DFT results

Formula; Space group; System; Theory; Remark; Result; measured
Ag2BeGeS4; I-4, No. 82; Bi on the Ge site, on 1 of 4 sublattice sites; rev-vdW-DF2; -; "calculated widest gap in the density of states around E_F 0.936 eV; calculated E_gap (HOMO-LUMO) 0.000 eV"; -
In3Pt2; P-3m1, No. 164; Au on the Pt site, on 1 of 18 sublattice sites; hybrid DFT (HSE06); -; DOS near E_F (about ±0.4 eV) 0.185 states/eV per atom; -
Sn3Ni3CaBa2Ge6; Fmm2, No. 42; -; DFT (r2SCAN); -; "mass density 6.626 g/cm^3; average nearest-neighbor distance ⟨d_NN⟩ 2.644 Å; lattice constant a 6.485 Å; b lattice parameter 19.35 Å; lattice constant c 10.25 Å; mean Ba–neighbor distance (17 nearest neighbors) 3.480 Å"; -
VTiO4; Imm2, No. 44; -; PBEsol+SOC; -; net spin moment 0.2 μB/atom; -
RbHSeO4; P1, No. 1; neutral vacant H site (site 2 of 3), supercell of 42 atoms; hybrid DFT (HSE06); -; "calculated widest gap in the density of states around E_F 3.608 eV; calculated E_gap (HOMO-LUMO) 2.168 eV; total magnetization of the cell 1 μ_B; maximum site-projected spin moment 0.701 μ_B"; -
ZrRb2Cl4Br2(101); I4/m, No. 87; 6.0 Å thin film; DFT (LDA); -; calculated minimum direct band gap 3.202 eV; bulk ZrRb2Cl4Br2 (alloy, Fm-3m): optical gap = 3.78 eV (optical band gap)
Y3SeS2; P-3m1, No. 164; neutral vacant Y site (next to 3 S and 3 Se), 24-atom supercell, elemental reference states; OFR2; doubtful; E_form 0.8 eV; -
PdCoP; P4/nmm, No. 129; -; OFR2; -; DOS near E_F (about ±0.4 eV) 0.305 states/eV per atom; -